First-principles data

Sc5HfAl3 (P63/mcm) by r2SCAN → formation energy -0.35 eV atom⁻¹
RhNb5Te12 (C2/m, monoclinic) by r²SCAN+rVV10 → formation energy -0.48 eV atom⁻¹
La6Ir4Ag (Cmcm, orthorhombic) by r2SCAN → formation energy -0.66 eV atom⁻¹
Ti2Cr3Si (R-3m) by r2SCAN → formation energy -0.19 eV atom⁻¹
Cs2La2HfS6 (C2/m) by r²SCAN+rVV10 → formation energy -2.08 eV atom⁻¹
RbPtWO6 (Imma) by r2SCAN → formation energy -1.59 eV atom⁻¹
TiMnPd4 (C2/m, monoclinic) by r2SCAN → formation energy -0.53 eV atom⁻¹
Ba3CdRe2O9 (P-3m1) by r2SCAN → formation energy -2.33 eV atom⁻¹
NiP4O11 (P-1, triclinic) by r²SCAN+U → formation energy -2.22 eV atom⁻¹
Na2Tc3O7 (P-1, triclinic) by r2SCAN → formation energy -1.73 eV atom⁻¹
CaNbO3 (P-1, triclinic) by r2SCAN → formation energy -3.02 eV atom⁻¹
ErFe6Sn6 (Cmcm, orthorhombic) by r2SCAN → formation energy -0.08 eV atom⁻¹
ZnCrO3 (C2/c, monoclinic) by r²SCAN+U → formation energy -1.89 eV atom⁻¹
La2Au3InGe4 (P-4m2, tetragonal) by r2SCAN → formation energy -0.58 eV atom⁻¹
CsGaNpBr6 (P312) by r²SCAN+rVV10 → formation energy -1.48 eV atom⁻¹
HgSnTeO6 (P-31c, trigonal) by r2SCAN → formation energy -1.16 eV atom⁻¹
SrCdZnO3 (P21/m) by r2SCAN → formation energy -1.93 eV atom⁻¹
C8H8Br2N2O3 (Cc, monoclinic) by r²SCAN+rVV10 → formation energy -0.11 eV atom⁻¹
C6H3Ag2ClO4S (P2_1/c, monoclinic) by r²SCAN+rVV10 → formation energy -0.36 eV atom⁻¹
NaLiRuF6 (C2/c) by r2SCAN → formation energy -2.54 eV atom⁻¹
ZnInGa3 (I4mm) by r2SCAN → formation energy 0.05 eV atom⁻¹
K3AgCo2Br8 (P-3m1, trigonal) by r²SCAN+U+rVV10 → formation energy -1.15 eV atom⁻¹
YNi3Al9 (R32) by r2SCAN → formation energy -0.55 eV atom⁻¹; vs lab value: formation enthalpy = -0.4871 eV/atom (high-temperature direct synthesis calorimetry)
Nb6AlSn (Amm2, orthorhombic) by r2SCAN → formation energy -0.20 eV atom⁻¹
Zr2Mo3Cr (R-3m, rhombohedral) by r2SCAN → formation energy -0.06 eV atom⁻¹
HfPd4Zn2Sn (P4/mmm, tetragonal) by r2SCAN → formation energy -0.56 eV atom⁻¹
C12H12FeN10O2 (P2_1/c, monoclinic) by r²SCAN+rVV10 → formation energy -0.10 eV atom⁻¹
Ti12SnBi3 (Pmmm) by r2SCAN → formation energy -0.22 eV atom⁻¹
Y2Pd5Cu2Zn (P4/mbm, tetragonal) by r2SCAN → formation energy -0.64 eV atom⁻¹
Rb4ThPu3Se8 (R-3m) by r²SCAN+rVV10 → formation energy -1.84 eV atom⁻¹
ordered Sr0.5Ca0.5S3 (C2, monoclinic) by r2SCAN → formation energy -1.17 eV atom⁻¹
Cs5Fe3O6 (P2_12_12_1, orthorhombic) by r²SCAN+U → formation energy -1.56 eV atom⁻¹